formula, space group, system, method, mean atomic volume [A^3/atom], experiment
cubic PtRh3Al4, Im-3m, -, DFT (LDA), 13, -
orthorhombic Nb6Mo5Al, Immm, -, PET-OMat-S (machine-learned potential), 17, -
tetragonal Mg6GaAl, P4/mmm, -, DFT (LDA), 20, -
Ba2TbSbO6, Fm-3m, -, DFT-PBEsol, 15, volume = 15.09 Å³/atom (diffraction)
rhombohedral Ga4B3N6Sb, R3m, -, DFT (r2SCAN), 11, -
rhombohedral TlCrF6, R-3, -, SevenNet-0 (machine-learned potential), 16, -
hexagonal KLuO2, P63/mmc, at 20 GPa, MACE-MPA-0 (machine-learned potential), 13, -
hexagonal LiSr2AgP2, P-6m2, -, SevenNet-0 (machine-learned potential), 23, -
rhombohedral NiB4, R-3m, -, PET-OMat-S (machine-learned potential), 7, -
hexagonal WTe2 (tungsten telluride), P-6m2, (0001)-plane biaxial strain: -1.5%, rev-vdW-DF2, 25, -
rhombohedral TiMoCN, R3m, -, DFT-PBEsol, 10, -
orthorhombic Hf3TiO8, Pmmm, at 4.5 GPa, DFT (r2SCAN), 10, -